Calculated properties

We ran optB88-vdW on hexagonal Cr3Ta2Si in P63/mmc and found that its ΔE_f is -0.32 eV atom⁻¹.
We ran DFT (r2SCAN) on triclinic WHf15O32 in P1 and found that its bulk modulus B_0 is 215 GPa.
We ran DFT (r2SCAN) on tetragonal Pd5HoSi(100) surface in P4/mmm and found that its E_surf is 1.80 J/m^2.
We ran DFT (r2SCAN) on tetragonal Co9YSi4 in I4/mcm and found that its maximum local magnetic moment is 1.65 Bohr magnetons, its saturation magnetization is 0.69 T, its absolute spin polarisation at the Fermi level is 58 % and its E(lowest non-FM order) − E(FM) is 21 meV per magnetic atom. As measured, it has a saturation moment per atom of 0.1143 μB (polycrystal, 2 K, magnetisation).
We ran RPA on RPBE's orbitals, for r2SCAN's lowest face on β′-AgZn in Pm-3m and found that its surface formation energy calculated within the random-phase approximation (RPA) is 1.21 J/m^2.
We ran G0W0@r2SCAN (with r2SCAN's spin-orbit coupling added) on trigonal Y2O2Se in P-3m1 and found that its calculated lowest direct energy gap at the G0W0 level including spin–orbit interaction is 3.88 eV and its calculated G₀W₀+SOC gap difference E_g(direct) − E_g(fundamental) is 0.09 eV.
We ran r2SCAN+rVV10 on orthorhombic NiCoB in Fmmm and found that its modulus of rigidity is 128 GPa and its Young's modulus E is 331 GPa.
When trigonal GaLaTeO6 in P-31c is calculated with DFT (r2SCAN), the electronic contribution to the dielectric constant from r2SCAN is 3.66.
We ran DFT (r2SCAN) on monoclinic Ta5TiC3(10-1) surface in C2/m and found that its E_surf is 2.88 J/m^2.
When novgorodovaite (Ca2(C2O4)Cl2·2H2O) is calculated with a hybrid's calculation of manganese's light (HSE06 ΔSCF on r2SCAN+U's structure, scaled to measurement), the E_em(Mn²⁺) is 2.251 eV.
We ran DFT (r2SCAN) on the (110) surface of Ti4As3 in I-43d and found that its electron work function is 3.25 eV.
When GaTa2C MAX phase(10-10) surface (slab: large) is calculated with the study of adsorption in BEEF-vdW (on RPBE's structures), the BEEF-vdW ensemble uncertainty in the H adsorption energy is 0.08 eV.